Computed values

HSE06 hybrid DFT gives Mn4GeS8 (#166) a maximum local spin moment of 4.323 Bohr magnetons.
r2SCAN meta-GGA predicts that AgCoF4 (#10) has a maximum local spin moment of 3.124 Bohr magnetons.
DFT (PBEsol) predicts that the (11-20) surface of FrCrSe2 (R3m) (7.7 Å film) has a maximum local spin moment of 3.133 Bohr magnetons.
r²SCAN+D3(BJ)-ATM predicts that Cl replacing S (ClS) in Na2HSI (#11) (1 of 8 replaced) (remark: doubtful: differences from other cells or methods may come from unequal k-meshes, smearings or other settings) has a maximum local spin moment of 0.607 Bohr magnetons.
HSE06 hybrid DFT gives InFe3Ir4O14 (#166) (remark: not the ground state; doubtful) a maximum local spin moment of 4.178 Bohr magnetons.
HSE06 hybrid DFT predicts that the (001) surface of MgV4S8 (F-43m) (9.7 Å film) (remark: doubtful: the cells may be in different spin or electronic states, so their differences needn't come from the stated change) has a maximum local spin moment of 1.717 Bohr magnetons.
Measurements on NiMoO4 (C2/m) find an ordered moment of 1.45 μB (for Ni, 1.5 K, neutron powder diffraction). DFT-LDA gives wolframite-type NiMoO4 (#13) (remark: not the ground state) a maximum local spin moment of 1.457 Bohr magnetons.
r2SCAN meta-GGA gives In4Al19GeAs4Sb20 (#156) (remark: doubtful: the moment doesn't fit the electron count, so bands are partly filled on this k-mesh) a maximum local spin moment of 0.086 Bohr magnetons.
DFT (PBEsol) gives the (010) surface of La2NiPtO6 (P21/c) (5.7 Å film) a maximum local spin moment of 0.631 Bohr magnetons.
DFT (PBEsol) gives C replacing O (CO) in ceria (CeO2) (2.5% C substitution) (remark: doubtful) a maximum local spin moment of 1.013 Bohr magnetons.
SOGGA11 gives SrMnF6 (#166) a maximum local spin moment of 2.669 Bohr magnetons.
DFT (PBEsol) predicts that SrBiFeTiO6 (#146) (remark: not the ground state) has a maximum local spin moment of 3.812 Bohr magnetons.